Computed values

At the r2SCAN0 level, chernovite (YAsO4) shows a lattice constant a of 7.027 Å and a lattice constant c of 6.264 Å. Experimentally, it has a = 7.039, c = 6.272 Å (chernovite, single crystal).
At the RPBE level, rock salt RbI (remark: of the electrons alone, at long wavelengths) shows a refractive index of 1.58 and a birefringence of 0.000. Experimentally, it has a refractive index of 1.62 (at 1550 nm).
According to BEEF-vdW, Ba2GdInTe5 (Cmc21) has a spin moment of Gd of 6.90 μB.
At the vdW-DF3-opt2 level, monoclinic Tl2Te (C2/c) shows a lattice constant a of 15.843 Å, a lattice constant b of 9.014 Å, a lattice constant c of 31.367 Å and a cell angle β of 100.45 degrees.
According to AM05, paramelaconite (Cu4O3) has a magnetic moment of 0.12 μB per atom.
According to r2SCANh, CuAlTe2 (I-42d) (on the r2SCAN+rVV10 structure) has a computed band gap of 2.30 eV. Experimentally, it has a band gap of 2.06 eV.
At the HSE06+D3 level, rock salt NbC shows a bulk modulus of 354 GPa. Experimentally, NbC (Fm-3m) has a bulk modulus of 307 GPa (initial value from lattice parameter compression, shock-based marker pressure scale, high-pressure X-ray diffraction).
According to rev-vdW-DF2, nickelphosphide (Ni3P) has a spin moment of Ni of 0.00 μB.
According to vdW-DF2, monoclinic K4Ge(P2S6)2 (C2/c) has a lattice constant a of 12.421 Å, a lattice constant b of 7.964 Å, a lattice constant c of 23.890 Å and a cell angle β of 99.69 degrees.
At the vdW-DF3-opt2 level, half-Heusler LaPdBi shows a volume of 27.3 Å³ per atom.
According to DFT-PBE, hexagonal CrH (P63/mmc) has a volume of 6.7 Å³ per atom.
According to r2SCAN0, pyrochlore Yb2Ti2O7 has an elastic constant C33 of 404 GPa, an elastic constant C44 of 114 GPa and an elastic constant C66 of 114 GPa.
At the r2SCAN+D3 level, TlCuSe2 (I-42d) shows a computed band gap of 0.00 eV.
According to vdW-DF-cx, α-BiB3O6 (C2) has a lattice constant a of 7.276 Å, a lattice constant b of 4.794 Å, a lattice constant c of 6.512 Å and a cell angle β of 104.43 degrees. When it is measured, a = 7.12, b = 4.995, c = 6.508 Å (four-circle X-ray diffraction, on the paper's own axes).
According to r2SCAN+rVV10, double perovskite Ba2CoWO6 has a volume of 13.1 Å³ per atom. As measured, it has a volume of 13.33 Å³/atom (diffraction).
According to DFT-PBEsol, cubic MgCu2 (Fd-3m) has a formation energy of -0.13 eV per atom. Experiment gives it a formation enthalpy of -38.09 kJ/mol (calorimetry).